At the rev-vdW-DF2 level, Bi₂TlO₄F (space group C2/m) (remark: doubtful: it includes the strain energy of another functional's geometry) shows a ΔH_f of -1.42 eV per atom.
At the rVV10 level, Sc₃AsS₂Se₄ (space group Cm) shows a wavenumber of the lowest-lying optical phonon at the Brillouin zone centre (negative if imaginary) of 60.70 cm⁻¹.
According to Stillinger-Weber (force field), CdS (space group R3m) has an average volume per atom of 24.8 Å3/atom. As measured, CdS (F-43m) has a volume of 24.81 Å³/atom (diffraction).
According to r2SCAN meta-GGA, C15b Laves phase CaMgNi₄ has a calculated band-gap energy of 0.00 eV.
At the DFT (PBEsol) level, Zr₂Ir₂BiSb (zirconium iridium bismuth antimonide) (space group P4̄m2) shows an average volume per atom of 21.3 Å3/atom.
At the DFT (PBEsol) level, the Zr-Ta-Ir-Rh compound Zr₆Ta₃Ir₂Rh (space group Cmmm) shows an average volume per atom of 18.4 Å3/atom.
At the DFT (PBEsol) level, Ba2CdH6 (space group P-3m1) (remark: doubtful) shows a one-third of the trace of the high-frequency dielectric tensor of 6.180 and a static refractive index n(0) averaged over directions of 2.486.
At the RPA@r²SCAN level, ordered Ta₁.₅Nb₀.₅Ru (space group Amm2) shows a mixing energy relative to Ta₂Ru and Nb₂Ru in the I4/mmm structure of -6.976 meV per atom.
According to HSEsol, the Rh-Cu-Al compound Rh₅CuAl₄ (space group P4/mmm) has a calculated band-gap energy of 0.00 eV.
At the MACE-MPA-0 (machine-learned potential) level, ZrZn₂Sb (zirconium zinc antimonide) (space group I4̄m2) (remark: without LO-TO splitting) shows a maximum zone-center phonon frequency (no LO-TO splitting) of 189 cm⁻¹.
According to DFT (PBEsol), Sr2Ag3In (space group Cm) (at 1 GPa) (remark: without LO-TO splitting) has a maximum zone-center phonon frequency (no LO-TO splitting) of 149 cm⁻¹.
At the PET-OMAD-S (machine-learned potential) level, the Rh-Ir-Al compound Rh₂IrAl₃ (space group P4/mmm) shows an average volume per atom of 13.2 Å3/atom.
According to HSE06 hybrid DFT, the La-Ag-Sn compound La₂AgSn (space group Fm3̄m) has a calculated band-gap energy of 0.00 eV.
At the HSE06 hybrid DFT level, ErFe₂Si₂ (erbium iron silicide) (space group I4/mmm) (+2% biaxial strain in the (001) plane) shows a calculated band-gap energy of 0.00 eV.
At the HSE06 hybrid DFT level, dipotassium tetrabromopalladate (space group I4/mmm) shows a highest zone-center phonon frequency of the computed cell of 251.4 cm⁻¹.
According to DFT (PBEsol), the Ti-Ga-Al compound Ti₃GaAl₂ (space group Cmmm) has a compression modulus of 123 GPa.
According to DFT (PBEsol), Ga₂SiTe (space group I4̄2d) (+2% uniaxial strain along [001]) (remark: doubtful) has an ε_s of 17.1.
At the PBEsol+DMFT level, AuNiIn (space group F-43m) (on the lattice of AuAgIn) shows a largest persistent d-electron local moment in the paramagnet of 0.593 μ_B, a maximum equal-time d-shell moment of 1.021 μ_B and a mass enhancement m*/m of 2.892.
At the r2SCAN meta-GGA level, Ag9Cu (space group P4/mmm) shows a cell parameter a of 2.864 angstrom, a c of 20.36 angstrom, a D_calc of 10.28 g/cm3 and an average nearest-neighbour interatomic distance of 2.813 angstrom.
According to TM, the Sc-Au-Zn compound ScAu₂Zn (space group Fm3̄m) has a ΔH_f of -0.55 eV per atom.
According to HSE06 hybrid DFT, the Ag-Au-Sn compound AgAu₅Sn₂ (space group I4/mmm) has a calculated band-gap energy of 0.00 eV.
At the DFT (PBEsol) level, B2 IrAl (space group Pm-3m) (+2.25% biaxial strain in the (110) plane) shows a DOS near E_F (about ±0.2 eV) of 0.321 states/eV per atom, an average band velocity magnitude at E_F of 3.516 10⁵ m/s, a strain energy E_s of 17.07 meV per atom and an average in-plane normal stress (+ tensile, − compressive) of 8.540 GPa.
At the PET-OMAD-S+D3(BJ) (machine-learned potential) level, Ba₆ZrS₈ (barium zirconium sulfide) (space group Fm3̄m) shows a ΔH_f of -2.13 eV per atom.
At the r2SCAN meta-GGA level, the Ta-Mo compound TaMo₅ (space group Cmmm) (at 5 GPa) (remark: without LO-TO splitting) shows a maximum zone-center phonon frequency (no LO-TO splitting) of 283 cm⁻¹.
According to LAK, Sn₂BiSbTe₅ (space group R3m) (remark: doubtful: it includes the strain energy of another functional's geometry) has a ΔH_f of -0.10 eV per atom.
At the r2SCAN meta-GGA level, BaHOBr (space group P6₃mc) shows an average volume per atom of 23.8 Å3/atom.
At the HISS level, ZnSnPAs (space group I2₁2₁2₁) shows an average volume per atom of 23.6 Å3/atom.
According to HSE06 hybrid DFT, Si₂S₃ (space group R3̄m) (on the lattice of Ge2S3) has a calculated band-gap energy of 0.00 eV.
At the DFT (PBEsol) level, Sr₂ZnCd₃Pb₂Si₂ (space group C2) (remark: without LO-TO splitting) shows a maximum zone-center phonon frequency (no LO-TO splitting) of 261 cm⁻¹.
At the BEEF-vdW level, 1T-SiTe2 (space group P-3m1) (+2% uniaxial strain along [11-20], other dimensions held) shows a wavenumber of the lowest-lying optical phonon at the Brillouin zone centre (negative if imaginary) of 74.04 cm⁻¹.
At the vdW-DF2 level, the V-Ru-Mo compound V₆RuMo (space group Amm2) shows a DOS near E_F (about ±0.2 eV) of 0.999 states/eV per atom.
According to DFT (PBEsol), SrRh₂As₂ (strontium rhodium arsenide) (space group P3₂21) (on the lattice of SrRh2P2) (remark: without LO-TO splitting) has a maximum zone-center phonon frequency (no LO-TO splitting) of 397 cm⁻¹.